When YCo in Cmcm (-2% uniaxial strain along [100]) is calculated with PBEsol, the density of states within about 0.2 eV of the Fermi energy is 0.909 states/eV per atom, the mean Fermi speed is 1.739 10⁵ m/s, the E(ε) − E(0) is 1.384 meV atom⁻¹ and the axial stress under uniaxial loading (tensile positive) is -1.169 GPa. We ran LDA on vanadium manganese gallium carbide (VMnGaC) in P63mc, hexagonal and found that its density of states within about 0.2 eV of the Fermi energy is 0.850 states/eV per atom, its spin polarisation near the Fermi level is 34.91 %, its max. atomic spin moment ms is 1.234 μB, its magnetocrystalline anisotropy energy (positive for an easy axis) is -0.035 meV atom⁻¹, its magnetocrystalline anisotropy energy density (positive for an easy axis) is -0.510 MJ/m³ and its orbital moment m_orb of the most strongly magnetic element is 0.007 μB. We ran HISS on Y4Po3Te in Pm-3m, cubic and found that its density of states within about 0.2 eV of the Fermi energy is 0.673 states/eV per atom. We ran HSE06 on hafnium niobium chromium nitride (HfNb2Cr2N5) in Imm2, orthorhombic and found that its density of states within about 0.2 eV of the Fermi energy is 0.290 states/eV per atom, its spin polarisation near the Fermi level is -15.84 % and its max. atomic spin moment ms is 2.758 μB. When potassium copper sulfide (KCu4S3) in P4/mmm, tetragonal (-1% equibiaxial strain in (001)) is calculated with MS-PBEl, the density of states within about 0.2 eV of the Fermi energy is 0.472 states/eV per atom. When the Mn-Co-Ni compound MnCo2Ni5 in Cmmm, orthorhombic is calculated with SCAN, the density of states within about 0.2 eV of the Fermi energy is 0.801 states/eV per atom, the spin polarisation near the Fermi level is -62.02 % and the max. atomic spin moment ms is 3.418 μB. We ran PBEsol on Fe5Sn in P-3m1 and found that its density of states within about 0.2 eV of the Fermi energy is 0.797 states/eV per atom, its spin polarisation near the Fermi level is -24.13 %, its max. atomic spin moment ms is 2.429 μB, its magnetocrystalline anisotropy energy (positive for an easy axis) is 0.097 meV atom⁻¹, its magnetocrystalline anisotropy energy density (positive for an easy axis) is 1.253 MJ/m³ and its orbital moment m_orb of the most strongly magnetic element is 0.056 μB. When Sn2Si2SbPAs2 in C2 is calculated with MS2, the density of states within about 0.2 eV of the Fermi energy is 0.163 states/eV per atom. We ran HSE06 on the Co-Pt compound CoPt in Pnma, orthorhombic and found that its density of states within about 0.2 eV of the Fermi energy is 0.374 states/eV per atom, its spin polarisation near the Fermi level is -36.87 % and its max. atomic spin moment ms is 2.440 μB. Experiment gives CoPt (P4/mmm) an ordered moment of 1.7 μB (for Co, on a powder). When lutetium copper nitride (Lu2CuN3) in Immm, orthorhombic (constrained to the La2CuN3 lattice) is calculated with BEEF-vdW, the density of states within about 0.2 eV of the Fermi energy is 0.540 states/eV per atom. We ran r2SCAN on the Cu-Au-Sn compound Cu2Au3Sn in Cmmm, orthorhombic and found that its density of states within about 0.2 eV of the Fermi energy is 0.280 states/eV per atom, its arithmetic mean of the Voigt and Reuss shear moduli is 19.27 GPa, its Hill Young's modulus EH is 55.06 GPa, its Poisson's ratio (Hill) is 0.428, its longitudinal acoustic velocity (polycrystalline average) is 3.309 km/s and its transverse acoustic velocity vT in polycrystalline form is 1.171 km/s. When CdAsI in P21/m, monoclinic (+3% biaxial strain in (001), no Poisson relaxation) is calculated with r2SCAN+D3(BJ), the density of states within about 0.2 eV of the Fermi energy is 0.196 states/eV per atom, the E(ε) − E(0) is 10.41 meV atom⁻¹ and the mean in-plane stress σ∥ (positive = tensile) is 1.523 GPa.